Simulation summary

DFT-HSE06 predicts that Zr2TaNbGe2 (Immm) (+1.5% biaxial strain in the (001) plane) has an electronic density of states near the Fermi level (within about 0.2 eV) of 0.372 states/eV per atom, an energy relative to the unstrained structure of 8.461 meV per atom and a mean biaxial stress (tension positive) of 4.758 GPa.
DFT-r2SCAN gives ZrPd3 (I4/mmm) an ab-plane electron-phonon resistivity at 300 K of 9.841 μΩ-cm, a phonon-limited resistivity along the c axis at 300 K of 9.300 μΩ-cm, a λep of 0.158 and an electronic mean free path at T = 300 K of 18.40 nm.
r²SCAN+D4+SOC predicts that Cu2AgPSe4 (#121) has a volume per atom of 21.4 Å³ per atom.
DFT-PBEsol predicts that AlZnMgCa (#216) (remark: without LO-TO splitting) has a highest Γ-point phonon frequency of 257 cm⁻¹.
rev-vdW-DF2 gives Hf2TiSe4S2 (C2/m) (remark: doubtful: it includes the strain energy of another functional's geometry) a formation enthalpy of -1.45 eV atom⁻¹.
PBEsol+DMFT predicts that NbHf2VC4 (#47) has a largest screened d-shell local moment in the paramagnetic phase of 0.272 Bohr magnetons, a maximum instantaneous local moment of a d shell of 1.780 Bohr magnetons and a m*/m_band of 1.168.
optB88-vdW predicts that Rb2SeI4 (#139) has a bulk modulus B0 of 11 GPa.
DD-RSH-CAM gives HfBa2Se4 (#139) a computed band gap Eg of 1.37 eV.
DFT-r2SCAN predicts that InAl3V2Hf (#42) has a formation enthalpy of -0.26 eV atom⁻¹.
DFT-HSE06 gives ordered Hg0.75Cd0.25Se0.25Te0.75 (#25) (on the lattice of Hg3ZnSeTe3) a computed min. direct gap of 0.295 eV.
mBEEF gives MgCu2GeTe4 (#82) a computed band gap Eg of 0.19 eV.
DFT-PBEsol gives Ti2YS (R3m) a volume per atom of 19.7 Å³ per atom.
DFT-PBEsol predicts that ordered CsVBr2.5Cl0.5 (#38) (remark: not the ground state; without LO-TO splitting) has a highest Γ-point phonon frequency of 301 cm⁻¹.
DFT-PBEsol gives Zr3MgAs (#221) a computed band gap Eg of 0.00 eV.
SCAN gives ordered BaS0.25Se0.75 (#123) an orientationally averaged effective hole mass (harmonic average) of 0.565 m₀.
DFT-HSE06 gives CdNaCs2F6 (#225) (+3.6% biaxial strain in the (001) plane) (remark: without LO-TO splitting) a highest Γ-point phonon frequency of 463 cm⁻¹.
BEEF-vdW predicts that NiPd5 (#123) has a net spin moment of 0.39 Bohr magnetons per atom.
DFT-PBEsol gives AlGa2PN2 (#156) an elastic-constant Debye temperature TD of 518.8 K.
SevenNet-l3i5 (machine-learned potential) predicts that Fe2LaSiP (#107) has an elastic stiffness coefficient c44 of 62.43 GPa, a VRH Poisson's ratio of 0.285, a polycrystalline longitudinal elastic wave velocity vl of 5.283 km s⁻¹, a S-wave velocity of the polycrystalline material of 2.897 km s⁻¹ and an elastic-constant Debye temperature TD of 382.0 K.
r²SCAN+D3(BJ) gives GaSbSe4 (P-42c) an electron effective mass of 1.06 m₀.
DFT-r2SCAN gives Zr2La2O7 (#12) a volume per atom of 18.2 Å³ per atom. Experimentally, Zr2La2O7 (Fd-3m) has a volume of 14.26 Å³/atom (diffraction).
DFT-HSE06 predicts that CaHN (#62) has a computed min. direct gap of 3.466 eV.
DFT-PBEsol predicts that BSiPN4 (#146) has a bulk modulus B0 of 214 GPa.
DFT-r2SCAN predicts that HgZn2SeTe2 (P2) (remark: doubtful: two programs disagree under PBEsol) has a b of 9.730 Å.